Compound, Space group, System, measured, Functional, Remark, Result
monoclinic CHN5O3, #9, uniaxially strained by -1.6% along [001], -, DD-r2SCANH, -, calculated lowest direct band-gap energy E_dir 7.087 eV
B20 ruthenium monosilicide, -, "+1.5% biaxial strain in (111), no Poisson relaxation", unstrained RuSi (P213): band gap = 0.31 eV (activated resistivity), rSCAN, -, calculated lowest direct band-gap energy E_dir 0.379 eV
cubic cesium hexafluoroscandate, #225, -, -, HSE06, -, calculated lowest direct band-gap energy E_dir 8.540 eV; hole effective mass m_h* harmonically averaged over directions 1.516 m₀
cubic hafnium disulphide, #205, -, -, HSE06+D3, -, calculated lowest direct band-gap energy E_dir 1.506 eV; relative energy E_rel (reference: Fd-3m structure) 283.7 meV/atom
trigonal Sc2SnGeO5, #156, -, -, B3PW91, -, calculated lowest direct band-gap energy E_dir 0.884 eV
trigonal TiZr3SSe7, #156, -, -, HSE06+D3(BJ), -, calculated lowest direct band-gap energy E_dir 0.897 eV
M'-lutetium tantalate, #13, -, -, HSE06, -, calculated lowest direct band-gap energy E_dir 6.025 eV; median of the optical transition energies 10.64 eV
Ba2Bi2O7, C2/m, -3.6% biaxial strain in the (010) plane, -, r2SCAN+rVV10, -, calculated lowest direct band-gap energy E_dir 1.725 eV
hexagonal MgIn2SnO6, #187, -, -, LDA, doubtful: the gap is so narrow that the bands may be crossed or inverted, calculated lowest direct band-gap energy E_dir 0.447 eV
tetragonal Sr2OTe, #129, under 2 GPa, -, B3LYP, -, calculated lowest direct band-gap energy E_dir 3.258 eV; median of the optical transition energies 7.178 eV
rhombohedral Pb5Se4Te, #160, -, -, PBEsol, -, calculated lowest direct band-gap energy E_dir 0.919 eV
C5H3I2N, Fmm2, -, -, LDA, -, calculated lowest direct band-gap energy E_dir 3.447 eV
triclinic Ta2WO8, #1, in the V2WO8 lattice, -, HSE06, -, calculated lowest direct band-gap energy E_dir 2.461 eV; median of the optical transition energies 7.636 eV
triclinic Cu4P3S4, #2, "-2.4% biaxial strain in (001), no Poisson relaxation", -, B1WC, -, calculated lowest direct band-gap energy E_dir 2.270 eV
tetragonal AgCd2GaS4, #121, -, "AgCd2GaS4 (orthorhombic, Pmn21): optical gap = 2.15 eV (300 K)", mBJ, -, calculated lowest direct band-gap energy E_dir 2.284 eV
triclinic Al3GaP4S12Se4, #1, -0.5% isotropic strain within the (001) plane, -, HSE06, -, calculated lowest direct band-gap energy E_dir 3.218 eV